First-principles data

[GGA-PBEsol] orthorhombic barium zinc oxysulfide (Cmcm): formation enthalpy = -1.9 eV atom⁻¹
[PBE0] spinel ferrous chromite: formation enthalpy = -2.2 eV atom⁻¹; vs experimental value: formation enthalpy = -1444.7 kJ/mol, or -2.139 eV/atom (chromite, 298 K)
[MACE-MPA-0 (a learned potential that was trained on PBE), at its own relaxed structure and not DFT's] ErPt2 Laves phase: formation enthalpy = -1.1 eV atom⁻¹; vs experimental value: formation enthalpy = -323.3 kJ/mol (powder, direct synthesis calorimetry)
[optB86b-vdW] c-Zr3N4 (I-43d): formation enthalpy = -1.8 eV atom⁻¹
[GGA-PBEsol] half-Heusler HfNiSn (F-43m): formation enthalpy = -0.7 eV atom⁻¹
[GGA-PBE] orthorhombic cerium monosilicide (Pnma): formation enthalpy = -0.7 eV atom⁻¹
[r²SCAN0] α-MnS (Fm-3m): formation enthalpy = -1.4 eV atom⁻¹; vs experimental value: formation enthalpy = -51.2 kcal/mol (α, 298 K)
[vdW-DF-cx] sodium β-alumina (NaAl11O17): formation enthalpy = -3.1 eV atom⁻¹
[vdW-DF3-opt2] LaIn3 (Pm-3m): formation enthalpy = -0.5 eV atom⁻¹; vs experimental value: formation enthalpy = -49.94 kcal/mol (AuCu3 type, 298 K, DTA)
[PET-OMat (a learned potential that was trained on PBE), at its own relaxed structure and not DFT's] tetragonal tricadmium diarsenide (I4_1/acd): formation enthalpy = -0.1 eV atom⁻¹; vs experimental value: formation enthalpy = -56.01 kJ/mol (emf of a molten-salt cell)
[GGA-PBE] cubic dipotassium monosulfide (Fm-3m): formation enthalpy = -1.1 eV atom⁻¹; vs experimental value: formation enthalpy = -380.6 kJ/mol (powder, 298.15 K, National Bureau of Standards selected value from evaluated thermochemical measurements)
[PBE0] monoclinic Li2ZnSnSe4 (Pc): formation enthalpy = -0.9 eV atom⁻¹